Relaxed structures from a DFT study of interstitial As in ZnInGaO4 (R3m)

They can include metastable forms and reference structures, such as a clean host or a free molecule. Learned potentials proposed many of the starting structures, and made any amorphous part.

A periodic cell (AsGa9In9O36Zn9, charge +3), relaxed in r2SCAN with forces of up to 0.17 eV/Å left:
64
Lattice="-4.966 -8.6013 0 4.966 -8.6013 0 -1.6553 -4.7785 8.5883" pbc="T T T"
Zn -0.056 -11.489 0.012
O 3.271 -9.564 0.324
Zn 1.278 -8.237 0.256
Zn -1.523 -3.374 0.252
O -3.352 -9.546 0.543
O -0.104 -9.511 0.54
O -1.626 -6.654 0.538
O 0.019 -15.313 0.556
O 1.64 -12.556 0.564
O -1.649 -12.418 0.576
O 1.711 -6.489 0.593
O 0.211 -3.861 0.613
O 3.348 -11.467 2.37
O 0.028 -11.438 2.429
O 1.668 -8.574 2.368
O -0.063 -17.24 2.465
Ga 0.004 -15.313 2.497
Ga -1.614 -12.402 2.539
Ga 1.649 -12.419 2.507
Ga -3.318 -9.535 2.511
Ga -0.029 -9.544 2.534
O -1.671 -8.594 2.489
Ga -1.609 -6.698 2.487
O 0.016 -5.721 2.532
O -1.611 -14.31 2.58
O 1.684 -14.347 2.648
O -3.245 -11.43 2.621
Ga 3.279 -9.574 2.55
Ga 1.685 -6.622 2.572
Ga 0.092 -3.818 2.588
O 1.66 -12.311 4.429
O 0.045 -9.537 4.442
O -1.556 -6.754 4.45
O -1.713 -18.19 4.452
O -3.316 -15.322 4.47
O 0.024 -15.32 4.475
O -4.961 -12.4 4.487
O -1.541 -12.417 4.522
O -3.294 -9.46 4.504
In 1.774 -14.278 5.132
In -0.053 -17.242 5.449
In -1.685 -14.352 5.445
In -3.28 -11.444 5.512
In 0.041 -11.403 5.537
In -1.592 -8.603 5.507
In 3.333 -11.457 5.588
In 1.656 -8.6 5.581
In 0.029 -5.718 5.569
O -1.689 -4.794 6.517
O -1.649 -16.248 6.577
O -3.266 -13.357 6.573
O -4.938 -10.479 6.571
O -1.629 -10.481 6.59
O 1.659 -10.521 6.615
O -0.004 -7.641 6.598
O 0.161 -13.545 6.69
O -3.362 -7.435 6.727
As 0.454 -15.029 7.712
Zn -4.882 -16.199 8.539
Zn -3.407 -13.346 8.536
Zn -4.971 -10.608 8.507
Zn -1.635 -10.487 8.543
Zn -1.633 -4.764 8.477
Zn -3.229 -19.065 8.562
